Simulation summary

formula  space group  system  functional  remark  result  expt.
CrWMn2O8  Amm2  1 + 1 superlattice  MACE-MPA-0 (machine-learned potential)  -  volume 15 A^3/atom  -
PbSnCdCa4  No. 160  1/1 SL  WC  -  D(E) averaged from about 0.4 eV below to about 0.4 eV above EF 0.263 states/eV per atom  -
AuAgTi2  No. 10  4/4 SL  r²SCAN  -  E_f -0.2 eV per atom  -
Zn2SiGeP4  No. 7  2/2 SL  BEEF-vdW  doubtful: it includes the strain energy of another functional's geometry  E_f -0.2 eV per atom  -
MnCoSi  Pnma  -  r²SCAN  -  volume 12 A^3/atom  volume 12.27 Å³/atom (diffraction)
CuAlPd2  No. 51  2/2 SL  SevenNet-0 (machine-learned potential)  -  E_f -0.6 eV per atom  -
BaSiGe  No. 13  2/2 SL  GGA-PBEsol  -  B0 51 GPa  -
Pt3Pd3Nb2  No. 59  2/2 SL  HSE  -  volume 15 A^3/atom  -
RhSiS  No. 14  -  r²SCAN  -  theoretical density 5.795 g/cm3; ⟨dNN⟩ 2.298 Å; lattice parameter a 5.786 Å; b-axis lattice constant 5.865 Å; cell length c 5.849 Å; cell angle beta (conventional cell) 109.7 °  -
MoSi2-type AlCr2  -  -  GGA-PBEsol  -  D(E) averaged from about 0.4 eV below to about 0.4 eV above EF 0.771 states/eV per atom; GH 103.3 GPa; elastic stiffness coefficient c11 363.9 GPa; elastic stiffness coefficient c12 129.3 GPa; elastic stiffness coefficient c13 128.0 GPa; elastic stiffness coefficient c33 303.9 GPa  -
Ga2InAs2Sb  No. 44  -  PET-MAD-S 1.6 (machine-learned potential)  -  volume 26 A^3/atom  -
Co8RhIr  No. 10  1/1 SL  mBEEF  doubtful: it includes the strain energy of another functional's geometry  E_f 0.0 eV per atom  -
Na4SiGeO6  Cm  2 + 2 superlattice  GGA-PBEsol  -  average electron effective mass 0.46 m0  -
WC-type ZrTe  -  -  WC  -  D(E) averaged from about 0.4 eV below to about 0.4 eV above EF 0.261 states/eV per atom  -
Cu4RhTi  No. 216  -  HISS  -  volume 13 A^3/atom  -
RhRuHf2  No. 123  1/1 SL  GGA-PBEsol  -  E_f -0.8 eV per atom  -